Calculated properties

Ru3AsP (space group P3m1), 1 + 1 superlattice
functional: PBEsol
density of states within about 0.4 eV of the Fermi level: 0.665 states/eV per atom

ordered InSe<sub>0.5</sub>S<sub>0.5</sub> (space group Pmn2<sub>1</sub>), m/n superlattice, m = 2, n = 2
functional: HSE06
mean electron effective mass: 0.30 m_e

LaZnAl<sub>2</sub>Ge (space group I4mm)
functional: LDA
density of states within about 0.4 eV of the Fermi level: 0.459 states/eV per atom

AgLaPdPtAl<sub>2</sub> (space group P2/m), m/n superlattice, m = 1, n = 1
functional: SevenNet-l3i5 (machine-learned potential)
formation energy: -0.8 eV/atom

MgSiAsP (space group P-4), m/n superlattice, m = 2, n = 2
functional: r²SCAN+D4
mean electron effective mass: 0.36 m_e

Zr2MnZn (space group P4/mmm)
functional: MS1
formation energy: -0.3 eV/atom

zinc-blende GaN (space group F-43m)
functional: PBEsol
lattice constant a: 4.497 Å
density: 6.117 g/cm³
mean distance to the nearest neighbour: 1.947 Å
mean distance from Ga to its 4 nearest neighbours: 1.947 Å
experiment: a = 4.52 Å (3C, 298 K), density = 6.095 g/cm³ (zincblende)

Sc<sub>2</sub>NiRuGa<sub>2</sub> (space group Pmma), m/n superlattice, m = 2, n = 2
functional: HSE06
formation energy: -0.7 eV/atom

CsRbCd2Sb2 (space group P4mm)
functional: r²SCAN
bulk modulus: 19 GPa

LaScAg<sub>2</sub>Cd<sub>2</sub>P<sub>4</sub> (space group P3m1), m/n superlattice, m = 1, n = 1
functional: PET-OMat-S (machine-learned potential)
volume: 21 Å³/atom

Mg<sub>4</sub>RhNiAuAg (space group R-3m), m/n superlattice, m = 2, n = 2
functional: PET-OMat-S (machine-learned potential)
formation energy: -0.4 eV/atom

Fr<sub>2</sub>PtH<sub>2</sub> (space group I4/mmm)
functional: HSE06
lattice constant a: 4.546 Å
lattice constant c: 13.76 Å
density: 7.511 g/cm³
mean distance to the nearest neighbour: 2.290 Å
mean distance from Fr to its 5 nearest neighbours: 3.245 Å

Hf4GaGe (space group P4/mbm), 2 + 2 superlattice
functional: PET-MAD-S 1.6 (machine-learned potential)
bulk modulus: 111 GPa

TaRh (space group Pmma)
functional: LDA
calculated band gap: 0.0 eV
experiment: TaRh (phase not stated): band gap = 0 eV (a metal, no gap)

Cu4InSb (space group F-43m)
functional: vdW-DF-cx
formation energy: 0.1 eV/atom

Rb<sub>2</sub>Al<sub>2</sub>BiAsH<sub>2</sub> (space group Pc), m/n superlattice, m = 2, n = 2
functional: PBEsol
volume: 25 Å³/atom

HfAg (space group P4/nmm)
functional: PBEsol
volume: 19 Å³/atom

CrSCl, atomically thin sheet
functional: TM
remark: doubtful
electron affinity: 4.8 eV

LaYMgGa (space group P4mm)
functional: HSE06
remark: doubtful: it includes the strain energy of another functional's geometry
formation energy: -0.4 eV/atom

In2Ga2P2AsSb (space group P-4), 2 + 2 superlattice
functional: LDA
remark: doubtful: it includes the strain energy of another functional's geometry
formation energy: -0.2 eV/atom

AgCu<sub>2</sub>I<sub>2</sub>Br<sub>2</sub> (space group Cmm2), m/n superlattice, m = 1, n = 1
functional: PET-MAD-S 1.6 (machine-learned potential)
formation energy: -0.5 eV/atom

PdPtTe2 (space group P-3m1), 1 + 1 superlattice
functional: SevenNet-l3i5 (machine-learned potential)
elastic Debye temperature: 126.8 K

Nb<sub>4</sub>FeCu (space group P4/nbm), m/n superlattice, m = 1, n = 1
functional: r²SCAN
volume: 16 Å³/atom

AgAuGa<sub>2</sub>S<sub>4</sub> (space group I-4), m/n superlattice, m = 1, n = 1
functional: r²SCAN
hole mass (harmonic mean over directions): 0.407 m_e

SrIrO<sub>3</sub> (space group Cmcm)
functional: vdW-DF-cx
net magnetic moment: 0.0 μB/atom

ordered Zr<sub>0.5</sub>Ti<sub>0.5</sub>PtSi<sub>2</sub> (space group Amm2), m/n superlattice, m = 1, n = 1
functional: HSEsol
calculated band gap: 0.0 eV

CsCl-type RhIn (space group Pm-3m)
functional: r²SCAN
density of states within about 0.4 eV of the Fermi level: 0.488 states/eV per atom

MgIrRuCoC (space group Pmm2), m/n superlattice, m = 4, n = 4
functional: PBEsol
mean distance from Ir to its 2 nearest neighbours: 2.024 Å

HfRh (space group Pm-3m)
functional: LDA
formation energy: -0.8 eV/atom
experiment: formation enthalpy = -191.6 kJ/mol (experimental value quoted from Topor and Kleppa)

ordered Ta<sub>3</sub>Al<sub>0.5</sub>Ga<sub>0.5</sub> (space group C2/m), m/n superlattice, m = 2, n = 2
functional: PET-OMAD-S (machine-learned potential)
bulk modulus: 176 GPa

LaCoGa<sub>2</sub>Bi (space group P4/mmm)
functional: vdW-DF
elastic constant C33: 82.50 GPa
elastic constant C44: 14.48 GPa
Poisson's ratio (Hill average): 0.319
longitudinal speed of sound in a polycrystal: 3.344 km/s
transverse speed of sound in a polycrystal: 1.725 km/s
elastic Debye temperature: 196.6 K

ScZrP<sub>2</sub> (space group R-3m)
functional: SG4
density of states within about 0.4 eV of the Fermi level: 0.352 states/eV per atom